| compound | space group | case | functional | remark | result | lab value |
|---|---|---|---|---|---|---|
| CsCdTlP₂ | C2/m, monoclinic | - | PET-MAD-S 1.6 (machine-learned potential) | - | energy of formation -0.25 eV per atom | - |
| GeSi₇C₂ | Imm2, orthorhombic | at 1.5 GPa | hybrid DFT (HSE06) | - | theoretical band gap 0.00 eV | - |
| MgHg2ZnTe4 | P-4m2 | +1% uniaxial strain along [001], other dimensions held | OFR2 | - | theoretical band gap 0.45 eV | - |
| HfMoWN₃ | Imm2, orthorhombic | - | PBEsol+DMFT | - | largest lasting moment of a d shell in the paramagnet 0.170 μB; largest instantaneous moment of a d shell 1.681 μB; mass enhancement of the quasiparticles 1.090 | - |
| GeMn2F6 | P-31m | - | DFT (PBEsol) | - | energy of formation -2.15 eV per atom | - |
| La₂AgAuO₄ | P1̄, triclinic | +2% uniaxial strain along [010], other dimensions held | DFT (r2SCAN) | - | theoretical smallest direct gap 2.144 eV | - |
| TlGeS₃ | P3̄1m, trigonal | - | PBEsol+D3(BJ) | - | energy of formation -0.34 eV per atom | - |
| VSn₂PtS₈ | P3̄m1, trigonal | spins alternating (10-10) planes | rev-vdW-DF2 | - | net moment 0.00 μB per atom | - |
| Ta4CoW5 | P4/mmm | on the lattice of Ta4NbW5 | DFT (PBEsol) | - | density of states within about 0.2 eV of the Fermi level 0.697 states/eV per atom; spin polarisation near the Fermi level -5.76 %; largest spin moment on one atom 1.298 μB | - |
| C₈H₁₈N₂Te₄ | C2/m, monoclinic | - | revTPSS | - | mean electron mass 1.32 electron masses | - |
| HfSn₃O₈ | P422, tetragonal | - | DFT (r2SCAN) | - | theoretical band gap 2.16 eV | - |
| BaSrZr₂O₆ | Imm2, orthorhombic | +1% uniaxial strain along [100] | DFT (r2SCAN) | - | volume 14.5 Å³ per atom | - |
| In₂PbMnCl₆ | R3̄, rhombohedral | - | DFT (PBEsol) | - | hole mass (harmonic mean over directions) 0.608 m_e; largest spin moment on one atom 4.355 μB | - |
| MgNi₂O₄ | I4₁/a, tetragonal | spins ferromagnetic | DFT (PBEsol) | - | volume 9.8 Å³ per atom | - |
| CsInZnF₆ | P312, trigonal | - | HSE06+BSE | - | binding energy of the lowest direct exciton 2.027 eV; energy of the lowest bright exciton 5.382 eV; refractive index at 589 nm with excitons 1.523 | - |
| CuFeP₂ | P2₁/m, monoclinic | - | DFT (r2SCAN) | - | density of states within about 0.2 eV of the Fermi level 0.372 states/eV per atom | - |
| Bi2SbS4 | Imma | - | PET-OMat-S (machine-learned potential) | without LO-TO splitting | top optical phonon 260 cm⁻¹ | - |
| Ru₂AgCu₄ | R3m, rhombohedral | +2.25% biaxial strain in the (0001) plane | DFT (r2SCAN) | - | volume 13.4 Å³ per atom | - |
| InBiSb₂S₃Te₃ | Pm, monoclinic | - | r2SCAN+D3(BJ) | - | density 6.033 g/cm³; mean distance to the nearest neighbour 2.756 Å; lattice constant a 7.007 Å; lattice constant b 4.085 Å; lattice constant c 10.39 Å; β of the conventional cell 104.5 ° | - |
| Cd₅HgS₅Te | P3m1, trigonal | - | DFT (PBEsol) | - | elastic constant C44 13.01 GPa; Poisson's ratio (Hill average) 0.375; longitudinal speed of sound in a polycrystal 3.738 km/s; transverse speed of sound in a polycrystal 1.673 km/s; elastic Debye temperature 188.8 K | - |
| Au6NiBi | P4/mmm | - | DFT (PBEsol) | - | density of states within about 0.2 eV of the Fermi level 0.393 states/eV per atom; shear modulus (Hill average) 11.70 GPa; Young's modulus (Hill average) 34.16 GPa; elastic constant C11 153.9 GPa; elastic constant C12 137.4 GPa; elastic constant C13 138.2 GPa | - |
| W₆NiGa | Pm3̄, cubic | - | DFT (r2SCAN) | - | lattice constant a 4.936 Å; density 17.01 g/cm³; mean distance to the nearest neighbour 2.539 Å; shortest distance from W to its first shell of neighbours 2.465 Å; longest distance from W to its first shell of neighbours 3.022 Å | - |
| ZrTaSTe₃ | P3m1, trigonal | - | SCAN+rVV10 | - | energy of formation -0.76 eV per atom | - |
| Cs₂ScI₅ | P4/mmm, tetragonal | - | DFT-LDA | - | theoretical band gap 1.85 eV | - |
| Mn₂Co₃Al | Cmmm, orthorhombic | -0.5% uniaxial strain along [001] | PET-OMat-S (machine-learned potential) | - | volume 11.5 Å³ per atom | - |
| KGeBi | P6₃mc, hexagonal | - | PET-OMat-S (machine-learned potential) | - | volume 35.7 Å³ per atom | - |
| In₅GaSe₆ | Cm, monoclinic | +2% biaxial strain in the (001) plane, other dimensions held | HSE06+D3 | - | theoretical band gap 0.95 eV | - |
| MoOBr₄ | I4, tetragonal | - | hybrid DFT (HSE06) | doubtful: it includes the strain energy of another functional's geometry | energy of formation -0.85 eV per atom | - |
| tetragonal Sr₂NiWO₆ | - | -1% uniaxial strain along [001] | DFT (r2SCAN) | - | lattice constant a 5.573 Å; lattice constant c 7.880 Å; density 6.972 g/cm³; mean distance to the nearest neighbour 2.070 Å; shortest distance from O to its first shell of neighbours 1.917 Å; longest distance from O to its first shell of neighbours 2.049 Å | Sr2NiWO6 (tetragonal double perovskite, I4/m): density 6.97 g/cm³ (powder, nanostructure, 292 K, X-ray density, nanocrystalline, 49 nm crystallites, XRD Rietveld refinement); unstrained Sr2NiWO6 (I4/m): a = 5.564, c = 7.902 Å (292 K, powder XRD) |
| BaSrRhH₅ | Imm2, orthorhombic | +2.4% uniaxial strain along [100] | MS2 | - | mean electron mass 0.73 electron masses | - |
| InGa3N2As2 | Cm | at 3 GPa | OFR2 | - | density of states within about 0.2 eV of the Fermi level 0.074 states/eV per atom | - |
| In₄AlGa₅As₈Bi₂ | C2, monoclinic | +1.5% shear strain between [010] and [100] | DFT (PBEsol) | - | energy relative to the unstrained cell 0.691 meV/atom; shear stress 0.559 GPa | - |